A Se(Cu) center in chalcopyrite CuGaTe₂ [#122] (1 in 16) was studied in N12, where its net spin magnetic moment per cell equals 1 Bohr magnetons and its largest single-site spin moment (m_max) equals 0.247 Bohr magnetons.
Within PET-OMAD-S (machine-learned potential), the (100) BaIr₂BAs surface [#107] (7.9 Å film) is found to have a surface energy per unit area of 1.29 J m⁻².
A Bi(Ti) center in C54 TiSi₂ [#70] (1 in 12) was studied in PBEsol+DMFT, where its maximum PM-phase persistent d-shell moment equals 0.094 Bohr magnetons and its highest instantaneous on-site magnetic moment of the d electrons equals 1.643 Bohr magnetons.
Cd substituting for Zn in YIrZn [P31m] (1 in 9) was studied in PET-OMAD-S (machine-learned potential), where its substitution energy equals 0.45 eV.
CsO₄I [#141] was studied in MACE-MPA-0 (machine-learned potential), where its isotropic shear modulus μ (Hill approximation) equals 4.44 GPa, its Young's modulus E in the Hill approximation equals 11.92 GPa, its stiffness matrix element C11 equals 19.84 GPa, its stiffness matrix element C12 equals 3.98 GPa, its stiffness matrix element C13 equals 10.89 GPa and its stiffness matrix element C33 equals 30.97 GPa.
NbGe [#198] was studied in OFR2 (remark: doubtful: it includes the strain energy of another functional's geometry), where its heat of formation equals -0.38 eV per atom.
Within PBEsol, MgZn₃Se₂Te₂ [#35] is found to have a lattice constant a of 8.364 Å, a cell parameter along the b axis of 8.458 Å, a cell length c of 5.919 Å, a density ρ of 5.026 g/cc, an average distance from each atom to its closest neighbor of 2.527 Å and a mean Te–neighbor distance (4 nearest neighbors) of 2.641 Å.
the (110) alpha-ZrSi surface (5.0 Å film) was studied in LDA (remark: doubtful: it includes the strain energy of another functional's geometry), where its surface energy per unit area equals 2.18 J m⁻².
A Rbᵢ× center in RbMg₄Sb₃ [#123] (32-atom cell, from the pure elements) was studied in HSE06 (remark: doubtful: it includes the strain energy of another functional's geometry), where its defect formation energy equals 1.32 eV.
A Ge(Sb) center in Sr₂ZnSb₂ [#72] (1 in 12) was studied in r2SCAN, where its substitution energy equals 1.61 eV.
Experimentally, bulk PtGe (B31, Pnma) has a band gap of 0 eV (a metal, no gap). the (110) MnP-type PtGe surface (4.7 Å film) was studied in HSE06, where its theoretical band gap Eg equals 0.00 eV.
Experimentally, CuInSe2 (I-42d) has a shear modulus of 21.81 GPa (polycrystal, 295 K, from pulse-echo speeds of sound), a Young's modulus of 58.94 GPa (polycrystal, 295 K, from pulse-echo speeds of sound) and a Poisson's ratio of 0.35 (polycrystal, 295 K, from pulse-echo speeds of sound). CuInSe₂ [#5] was studied in PET-MAD-S 1.6+D3(BJ) (machine-learned potential), where its isotropic shear modulus μ (Hill approximation) equals 15.53 GPa, its Young's modulus E in the Hill approximation equals 39.29 GPa and its Poisson's ratio (Voigt–Reuss–Hill average) equals 0.265.
Within PBEsol, the (010) TiPtSi₂ surface [#31] (16.7 Å film) is found to have a DOS near EF (about ±0.2 eV) of 0.648 states/eV per atom.
Within LDA, a V(Ag)× center in YAgS₂ [#62] (32-atom cell, from the pure elements) (remark: doubtful: it includes the strain energy of another functional's geometry) is found to have a defect formation energy of 1.22 eV.
Within PBEsol, K₂PtTeSe [#12] is found to have an atomic volume of 29.2 Å³/atom.
Within PBEsol, Sn substituting for P in RbPS3 [Immm] (1 in 8) is found to have a substitution energy of 1.36 eV.